{"compound": "La4NiOS6", "space_group": "P63mc", "method": "DFT (PBE)", "remark": "without LO-TO splitting", "highest-frequency Γ mode without LO–TO splitting [1/cm]": 361}
{"compound": "tetragonal TiAl₂BaO₆", "space_group": "P4/mmm", "method": "MACE-MPA-0 (machine-learned potential)", "remark": "without LO-TO splitting", "highest-frequency Γ mode without LO–TO splitting [1/cm]": 895}
{"compound": "zinc blende aluminum nitride", "system": "+2% biaxial strain parallel to (111)", "method": "DFT (PBE)", "remark": "without LO-TO splitting", "highest-frequency Γ mode without LO–TO splitting [1/cm]": 622, "experiment": "AlN (F-43m): highest zone-centre phonon = 646 cm⁻¹ (film, infrared spectroscopic ellipsometry)"}
{"compound": "tetragonal ordered In₀.₅Ga₀.₅N", "space_group": "P4̄m2", "system": "-3% biaxial strain parallel to (001)", "method": "DFT (PBE)", "remark": "without LO-TO splitting", "highest-frequency Γ mode without LO–TO splitting [1/cm]": 626}